formula & symmetry & case & method & result & measured \\
\hline
Ag$_{3}$PS$_{4}$ (silver thiophosphate) & Pmn2$_{1}$, orthorhombic & +1% biaxial strain in (100), no Poisson relaxation & evGW0@r2SCAN & computed minimum direct band gap 2.125 eV & unstrained Ag3PS4 (Pmn21): optical gap 2.43 eV (at room temperature, by diffuse reflectance) \\
InO$_{12}$Y$_{7}$ & Pm, monoclinic & - & r2SCAN0 & computed minimum direct band gap 5.068 eV & - \\
B2 rubidium iodide & - & - & r2SCAN meta-GGA & computed minimum direct band gap 4.378 eV & RbI (rocksalt, Fm-3m): band gap 6.1 eV \\
SrMgS2O8 & R-3 & on the lattice of BaMgS2O8 & GW (G0W0@HSE06) & computed minimum direct band gap 9.262 eV & - \\
Ge$_{3}$O$_{4}$ & P2$_{1}$/c, monoclinic & uniaxially strained by +0.75% along [001] & GLLB-SC & computed minimum direct band gap 4.076 eV & - \\
InGaS3 & Cmc21 & - & SG4 & computed minimum direct band gap 1.901 eV & InGaS3 (P61): band gap 2.73 eV (imaging spectroscopic ellipsometry) \\
SrZnOS (strontium zinc oxysulfide) & P6$_{3}$mc, hexagonal & - & DSH & computed minimum direct band gap 4.619 eV & - \\
Al$_{2}$N$_{5}$Sc$_{2}$Y & R3m, rhombohedral & - & HISS & computed minimum direct band gap 2.771 eV & - \\
BeSSeTeZn$_{2}$ & Cm, monoclinic & - & DD-RSH-CAM & computed minimum direct band gap 2.895 eV & - \\
BGa$_{2}$P$_{3}$ & I-4m2, tetragonal & at the lattice parameters of Al$_{2}$BP$_{3}$ & WC & computed minimum direct band gap 0.641 eV & - \\
ClFRb$_{2}$ & R-3m, rhombohedral & at the lattice parameters of Cs$_{2}$FCl & HSE06 hybrid DFT & computed minimum direct band gap 5.713 eV & - \\
RbBrF$_{6}$ (rubidium hexafluorobromate) & R-3m, rhombohedral & biaxially strained by -1.5% in the (10-10) plane & HSE06 hybrid DFT & computed minimum direct band gap 5.369 eV; energy difference ΔE with respect to the unstrained lattice 0.598 meV atom⁻¹; average in-plane stress (tensile positive) -0.368 GPa & - \\